DFT results

r2SCAN+rVV10 run on triclinic Y6Mg3O2N2Se6F2 (P-1), (1-11) face finished: surface formation energy = 0.99 J/m2
r2SCAN run on monoclinic Cr8Ni3Al (C2/m) finished: crystallographic density Dx = 6.94 g cm⁻³, E_compound − E_competing phases = 88 meV/atom, crystal binding energy relative to isolated atoms = 3.84 eV atom⁻¹, DOS(EF) = 0.44 per eV per atom
r2SCAN run on trigonal Ni2Sb (P-3m1), (0001) face, no spin finished: electron work function = 4.49 eV
r2SCAN run on orthorhombic Ac4Be3O9 (P212121) finished: crystallographic density Dx = 7.95 g cm⁻³, E_compound − E_competing phases = 79 meV/atom, crystal binding energy relative to isolated atoms = 6.48 eV atom⁻¹
r2SCAN run on CsLa3Ir3Si10 (Pmmn) finished: crystallographic density Dx = 6.79 g cm⁻³, E_compound − E_competing phases = 45 meV/atom, crystal binding energy relative to isolated atoms = 5.50 eV atom⁻¹, DOS(EF) = 0.32 per eV per atom
r2SCAN run on La3Cu5 (Cmcm) finished: E_compound − E_competing phases = 5 meV/atom, DOS(EF) = 0.61 per eV per atom
r2SCAN+rVV10 run on hexagonal Sn3Ta2NbSe3S3 (P63), (0001) face finished: surface formation energy = 0.38 J/m2
r2SCAN run on Fe7Pd3 (C2/m) finished: volume = 13.0 Å³/atom
r2SCAN run on tetragonal NiCu2Au5 (P4/mmm), (113) face, no spin finished: electron work function = 5.01 eV
r2SCAN run on Tl3TaO4 (Imm2) (remark: with spin-orbit coupling) finished: E_compound − E_competing phases = 46 meV/atom
r2SCAN+rVV10 run on hexagonal Mo3Ir3Pd (P63/m) finished: crystallographic density Dx = 15.75 g cm⁻³, crystal binding energy relative to isolated atoms = 6.62 eV atom⁻¹, DOS(EF) = 0.82 per eV per atom
HSE06 run on orthorhombic La3GdO4Cl4 (Pmm2) finished: computed E_gap = 5.75 eV
vdW-DF3-opt2 run on triclinic Si39P2Se40S39 (P1) finished: E_form = -0.50 eV atom⁻¹
r2SCAN+rVV10 run on r-BN (R3m) finished: net magnetic moment μ = 0.00 Bohr magnetons per atom
r2SCAN run on monoclinic GdTiNbO6 (gadolinium titanium niobate) (P21/c) finished: net magnetic moment μ = 0.00 Bohr magnetons per atom
r2SCAN run on tetragonal ordered Ge0.75Si0.25O2 (P-421m) finished: ε_elec from r2SCAN = 3.80
r2SCAN+rVV10 run on triclinic Al7Sb2Te8 (P1), (1-10) face finished: surface formation energy = 0.33 J/m2
r2SCAN run on Li3Zn4NbS8 (P-4), interstitial Cu (remark: with one Li atom pushed out of its site) finished: volume change on inserting one Cu atom = -1.6 Å³
HSE06 run on wurtzite cadmium(II) oxide (P63mc) finished: computed E_gap = 1.11 eV; vs measured: CdO (Fm-3m): band gap 0.8 eV
r2SCANh run on NbRhSn half-Heusler finished: net magnetic moment μ = 0.00 Bohr magnetons per atom
r2SCAN run on Ce16Cu2Zr3O40 (I4/m) finished: maximum local magnetic moment = 0.57 Bohr magnetons, magnetisation μ0M = 0.00 T, ferromagnetic stabilization energy relative to the lowest competing magnetic order = -1 meV per magnetic atom
r2SCAN+U run on orthorhombic Li2FeAlO4 (C2221) finished: rigidity modulus = 41 GPa, Young's modulus E = 108 GPa
r2SCAN run on tetragonal W9Tc11Zn3Si37 (P4) finished: E_form = -0.39 eV atom⁻¹
r2SCAN+rVV10 run on Al8Sb3As5 (P-42m) finished: E_form = -0.44 eV atom⁻¹
revTPSS run on tetragonal Ce3BiO4 (P4/mmm) finished: crystallographic density Dx = 7.90 g cm⁻³, DOS(EF) = 1.32 per eV per atom
HSE06 run on Lu4Ta12O35S (Cm) finished: computed E_gap = 3.03 eV
r2SCAN+rVV10 run on triclinic Ti2O3(HF)(OH)F·2H2O (P-1) finished: crystallographic density Dx = 2.66 g cm⁻³, E_compound − E_competing phases = 32 meV/atom, crystal binding energy relative to isolated atoms = 4.76 eV atom⁻¹
a search for surface states (r2SCAN) run on triclinic AgGaSi3H2Cl3 (P-1) finished: computed Eg(surface, semilocal) = 2.40 eV
r2SCAN+rVV10 run on tetragonal RbBa3Te3Br (P4/mmm) finished: incompressibility = 28 GPa
r2SCAN+rVV10 run on cubic Rb3BiSe3 (P213) finished: volume = 36.6 Å³/atom
r2SCAN run on LT-hafnium molybdate finished: E_form = -2.55 eV atom⁻¹
r2SCAN run on rhombohedral ScZr2N (R3m), O as a dilute alloying solute finished: E_sol(O_N) = -7.18 eV, enthalpy of solution of O substituting for N at the solubility limit = -0.27 eV, O_N defect relaxation volume ΔV_rel = -2.1 Å³